First-principles data

tetragonal InAgS2; DFT-PBE; lattice constant a: 5.926 Å; lattice constant c: 11.50 Å; density: 4.720 g/cm³; mean distance to the nearest neighbour: 2.525 Å; shortest distance between two atoms: 2.509 Å; vs experimental value: a = 5.829 Å, density 5 g/cm³ (chalcopyrite, X-ray)
CoCu3 (space group Pm-3m); MACE-MPA-0 (machine-learned potential); volume: 11.7 Å³ per atom
MnLaAs (space group No. 129), (100)-oriented surface, t_film = 4.0 Å; DFT-PBE; largest spin moment on one atom: 1.190 μB
open-framework Si (Si24) (space group No. 63), neutral V_Si (site 2 of 3), calculated in a cell of 36 atoms; DFT-r2SCAN; computed gap between filled and empty levels: 0.000 eV
ZnMg2O3 (space group No. 164), Sb_Mg, +1.2% biaxial strain in the (0001) plane (cubic {111}), 1 in 8 substituted; LAK (remark: doubtful: it includes the strain energy of another functional's geometry); substitution energy: 9.66 eV
NiBaS2 (space group No. 129), (100)-oriented surface, t_film = 6.5 Å; rSCAN; work function: 4.00 eV
BiPd (space group P63/mmc), (10-10) surface, 14.7 Å film; DFT-PBE; density of states within about 0.2 eV of the Fermi level: 0.590 states/eV per atom
α-BiB3O6, neutral V_O (site 2 of 3), calculated in a cell of 30 atoms; mBJ; computed widest gap near the Fermi level: 4.189 eV; computed gap between filled and empty levels: 4.189 eV; vs experimental value: undoped BiB3O6 (C2): band gap 4.55 eV (single crystal)